First-principles data

[r2SCAN] Ca4YO5 [No. 139]: calculated bandgap = 0.00 eV
[r2SCAN] Cu24AsSe11 [No. 1]: mean atomic volume = 16.7 A^3/atom
[r2SCAN+rVV10] Lu2Te3 [C2/m]: mean atomic volume = 32.6 A^3/atom
[r2SCAN+rVV10] Ag2BeSiSe2S2 [No. 7]: net magnetic moment μ = 0.00 Bohr magnetons per atom
[PBEsol] Ti2TaO2N (001) [No. 38]: surface formation energy = 2.14 J/m2
[HSE06] SrBi7Cu7RuO8Se8 [Pm]: calculated bandgap = 0.58 eV
[r2SCAN+rVV10] Mg7Hg8TcSe8S8 [R3m]: formation energy per atom = -0.75 eV atom⁻¹
[r2SCAN+rVV10] tetragonal calcium titanium oxide [No. 140]: mean atomic volume = 11.1 A^3/atom [expt.: volume = 11.76 Å³/atom (298 K, diffraction)]
[r2SCAN+U] AuTaV2O8 [No. 12]: mean atomic volume = 18.3 A^3/atom
[r2SCAN] SrPtAl4 [No. 51]: net magnetic moment μ = 0.00 Bohr magnetons per atom
[HSE06] Tb2SiO5 [No. 14] (remark: 4f levels left out): calculated bandgap = 6.48 eV
[r2SCAN] HfTaB3 [No. 63]: mean atomic volume = 10.4 A^3/atom
[r2SCAN] Li2Ca4SiTe3 [No. 59]: formation energy per atom = -1.23 eV atom⁻¹
[r2SCAN] Ti5Ni2Cd2 [No. 139]: formation energy per atom = -0.20 eV atom⁻¹
[r2SCAN] LiScTe2 (10-14) [No. 166]: surface formation energy = 0.31 J/m2
[r2SCAN+rVV10] Ta14W14O76Te [No. 146]: formation energy per atom = -2.61 eV atom⁻¹
[optB86b-vdW] Rb2Li4O3 [No. 139]: ionisation energy of a free-standing layer = 1.72 eV, work function difference ΔΦ between the two faces of a free-standing layer = 0.00 eV, calculated bandgap difference ΔEg (isolated layer minus bulk crystal) = -1.89 eV, areal magnetization of an isolated monolayer = 0 μB per nm², energy cost of exfoliation per unit area (ΔE_exf) = 13.8 meV/Å²
[r2SCAN+rVV10] BiHf7Si7BO32 [No. 111]: mean atomic volume = 10.6 A^3/atom
[r2SCAN+rVV10] Ta2WMo2O14 [No. 166]: formation energy per atom = -2.50 eV atom⁻¹
[RPBE] TaW2C (001) [No. 129], slab: large: Ead of H using RPBE = -0.23 eV
[r2SCAN] Hf2C [No. 164]: D_calc = 12.41 g/cm3, ΔE vs. competing phases = 47 meV per atom, cohesive energy of the solid = 7.51 eV atom⁻¹, N(EF) = 0.57 per eV per atom
[LDA against the same mixture relaxed again] CuAsTe [No. 62], compare: mixture: ΔE_LDA vs. competing-phase mixture = 12 meV per atom
[r2SCAN+U] ZnNi9O4(OH)8F4 [No. 10]: D_calc = 4.91 g/cm3, ΔE vs. competing phases = 20 meV per atom
[r2SCAN+rVV10] Rb4NaCuO3 [No. 71]: formation energy per atom = -1.14 eV atom⁻¹